Simulation summary

BiNa2K (space group Fm-3m, cubic)
functional: PET-OMat-S (machine-learned potential)
Voigt–Reuss–Hill shear modulus: 9.36 GPa
modulus of elasticity (Hill average): 23.40 GPa
elastic stiffness constant C11: 23.91 GPa
elastic stiffness constant C12: 11.47 GPa
elastic stiffness constant C44: 12.31 GPa
ν_VRH: 0.250

Si7C (space group I-42m, tetragonal), 10 GPa
functional: r2SCAN
lattice constant a: 5.048 Å
cell length c: 9.995 Å
calculated density: 2.720 g/cm³
mean nearest-neighbour distance: 2.044 Å
minimum first-shell coordination distance d_min of Si: 1.897 Å
distance from silicon to the furthest atom in its first coordination sphere: 2.338 Å

KCsPH (space group P3m1, trigonal)
functional: HSE06
cell volume per atom: 33.0 Å³ per atom

Al4Se3O2 (space group C2/m, monoclinic)
functional: PBEsol
remark: without LO-TO splitting
top zone-centre optical mode: 626 cm^-1

Zr4Bi3AsSe4 (space group Cm)
functional: r2SCAN
average bond length from As to its 6 closest atoms: 2.883 Å
average bond length from Bi to its 6 closest atoms: 3.010 Å

ZnCo2HfGe2 (space group P-3m1, trigonal)
functional: TPSS
remark: doubtful: it includes the strain energy of another functional's geometry
formation energy from the elements: -0.36 eV atom⁻¹

MgB2GeN4 (space group I-42m, tetragonal)
functional: PBEsol
conduction-band effective mass: 0.58 m_0

lanthanum gallium oxide (space group P6_3/mmc, hexagonal)
functional: PBEsol
cell volume per atom: 14.0 Å³ per atom
measured: LaGaO3 (Pnma): volume = 11.78 Å³/atom (diffraction)

B4P2AsSb (space group Pmm2), at 15 GPa
functional: DD-r2SCANH
computed direct gap Eg,dir: 1.375 eV

In2Cs3I5 (space group C2/m, monoclinic)
functional: r2SCAN
conduction-band effective mass: 0.81 m_0

Cu2ZrSc (space group P4mm, tetragonal)
functional: MACE-MPA-0 (machine-learned potential)
cell volume per atom: 17.4 Å³ per atom

ZrNiCuAl (space group F-43m)
functional: MACE-MPA-0 (machine-learned potential)
longitudinal sound speed in the polycrystalline material: 5.574 km s⁻¹
isotropic aggregate VS: 2.712 km s⁻¹
elastic Debye temperature θD: 369.7 K

Al2InScN4 (space group P-4m2, tetragonal), (001)-plane biaxial strain: +0.8%
functional: HSEsol
computed band gap: 3.03 eV

MgCd2STe2 (space group C2)
functional: PET-OMat-S (machine-learned potential)
remark: doubtful
min. optical phonon freq. at Γ (imag. as negative): 28.25 cm^-1

Ti2Rh (space group I4/mmm), -3% uniaxial strain along [001]
functional: PBEsol
cell volume per atom: 14.7 Å³ per atom

Sn3Se4Te2 (space group P-3m1, trigonal), at the lattice parameters of Pt3Se4Te2
functional: rVV10
min. optical phonon freq. at Γ (imag. as negative): 39.07 cm^-1

Hg4SnGe3S4 (space group P3m1)
functional: AM05
mean density of states in a window of roughly ±0.4 eV centred on EF: 0.152 states/eV per atom

Rb2SeBr4I2 (space group C2/m, monoclinic)
functional: LDA
computed band gap: 1.14 eV

Na2RbCsSeTe (space group P4mm, tetragonal)
functional: PBEsol
static dielectric constant ε0: 9.0

HfSn4S6Se4 (space group P3m1)
functional: rVV10
remark: without LO-TO splitting
top zone-centre optical mode: 321 cm^-1

Ag5Cd (space group P4/mmm, tetragonal)
functional: mBEEF
formation energy from the elements: -0.02 eV atom⁻¹

ZrMn2O6 (space group P-31m), at 10 GPa
functional: r2SCAN
remark: not the ground state
max. atomic spin moment ms: 2.574 μ_B

L12 InMg3 (space group Pm-3m, cubic)
functional: rev-vdW-DF2
cell volume per atom: 22.4 Å³ per atom

PtPdBa8P2 (space group C2/m, monoclinic)
functional: r2SCAN+SOC
mean density of states in a window of roughly ±0.4 eV centred on EF: 0.667 states/eV per atom
energy of mixing ΔE_mix (reference states: Ba4PtP and Ba4PdP, both in space group P2/m): -0.665 meV/atom